[PBEsol] AlInMgO4 in No. 74, -1% [001] uniaxial strain: mean electron effective mass = 0.30 m_e
[HSE06@PBE] OZn, two-dimensional crystal, under an in-plane biaxial strain of +3%: ionization energy = 5.88 eV
[r2SCAN] Co2FePd in No. 99: net magnetic moment = 1.82 μB/atom
[PBEsol] AgZn in Pm-3m, on the lattice of HfZn: elastic constant C44 = 36.25 GPa, Poisson's ratio (Hill average) = 0.379; vs experiment: unstrained AgZn (Pm-3m): C44 = 54.8 GPa (ultrasonic pulse-echo data of Matsuo 1980)
[Stillinger-Weber (force field)] Cd4SSeTe2 in Pm, +3% biaxial strain in the (001) plane: volume = 31.0 Å³/atom
[PBE] MoPt2 in No. 71: density of states within about 0.2 eV of the Fermi level = 0.595 states/eV per atom, mean Fermi velocity = 5.426 10⁵ m/s
[TPSS] ordered Sn0.5Si0.5O2 in No. 14, +2% [100] uniaxial strain: volume = 10.0 Å³/atom
[r2SCAN] CoIrNi2Si8 in No. 166, +1% [0001] uniaxial strain: density of states within about 0.4 eV of the Fermi level = 0.184 states/eV per atom
[HSE06@PBE] Hf2Sn2TeS3Se4, sheet, +2% biaxial strain in its plane: electron affinity = 5.55 eV
[LAK] Li2Fe2PAs in P4mm, spins alternating (001) planes: net magnetic moment = 0.00 μB/atom
[MS2] ordered CuS0.75Se0.25 in No. 156: density of states within about 0.2 eV of the Fermi level = 0.829 states/eV per atom
[PBEsol] willemite-II N4Si3 in No. 220, +2% (001) biaxial strain: density = 3.402 g/cm³, mean distance to the nearest neighbour = 1.756 Å, shortest distance from Si to its first shell of neighbours = 1.756 Å, longest distance from Si to its first shell of neighbours = 1.762 Å, strain normal to the (001) plane = -2.125 %; vs experiment: unstrained N4Si3 (phase not stated): density = 3.17 g/cm³ (ceramic, hot isostatically pressed, not stated)
[PBEsol] CdHgMgSe3 in No. 156, -1.6% (11-20) biaxial strain (remark: doubtful: the gap is so narrow that the bands may be inverted): mean electron effective mass = 0.04 m_e
[MACE-MPA-0+D3(BJ) (machine-learned potential)] ordered In0.5GaAl0.5O3 in No. 146: lowest optical phonon at the zone centre (negative if imaginary) = 146.2 cm⁻¹
[PBEsol] F6Na2Ni in No. 225: bulk modulus = 35 GPa
[PBE] β-Ga2O3 in C2/m, +1% uniaxial strain along [010]: energy relative to the unstrained cell = 0.749 meV/atom, uniaxial stress, positive in tension = 2.373 GPa
[PBE+D3(BJ)] ordered W0.75Mo0.25S2 in No. 187, +0.5% [1-100] uniaxial strain (remark: without LO-TO splitting): highest zone-center phonon frequency = 466 cm-1
[MACE-MPA-0 (machine-learned potential)] CoMnSb4 in No. 10, +1% [100] uniaxial strain: energy relative to the unstrained cell = 0.490 meV/atom, uniaxial stress, positive in tension = 0.749 GPa
[PBE0] HfSiC2 in P63mc: theoretical band gap = 2.47 eV
[SevenNet-l3i5 (machine-learned potential)] ordered HgSe0.5S0.5 in No. 115, -1.2% (100) biaxial strain: energy relative to the unstrained cell = 1.695 meV/atom, mean in-plane stress, positive in tension = -0.784 GPa
[PBEsol] dhcp Ag, +0.75% [1-100] uniaxial strain: theoretical band gap = 0.00 eV; vs experiment: unstrained Ag (Fm-3m): band gap = 0 eV (a metal, no gap)
[LAK] CuGaS2 in No. 38 (remark: doubtful: it includes the strain energy of another functional's geometry): energy relative to the I-42d order = 107.7 meV/atom
[SevenNet-0 (machine-learned potential)] ordered Y2Hf0.5Zr0.5O5 in No. 38: formation energy = -3.55 eV/atom
[r2SCAN] Cs2InAlH6 in Fm-3m: mean electron effective mass = 0.53 m_e
[r2SCAN] CoFe2Ni in No. 123: net magnetic moment = 1.96 μB/atom
[SCAN] HfVN2 in P4/mmm, no spin: volume = 10.2 Å³/atom
[rVV10] HfPtSe4 in No. 10: shear modulus (Hill average) = 19.22 GPa, Young's modulus (Hill average) = 49.33 GPa, Poisson's ratio (Hill average) = 0.283
[GFN1-xTB (tight binding)] ordered In0.75Ga0.125Al0.125N in No. 156, +1.5% (0001) biaxial strain: volume = 16.3 Å³/atom
[PBE] ordered VS0.5Se1.5 in No. 156, lattice fixed to that of W2SSe3: net magnetic moment = 0.29 μB/atom
[revPBE] Au3Sn in No. 221 (remark: doubtful): mean Fermi velocity = 8.781 10⁵ m/s
[LDA] FeO3Y in No. 167: density of states within about 0.2 eV of the Fermi level = 0.627 states/eV per atom, spin polarisation near the Fermi level = -89.19 %, largest spin moment on one atom = 0.873 μB
[PBE] Br3Cl3K2Re in No. 160: formation energy = -1.20 eV/atom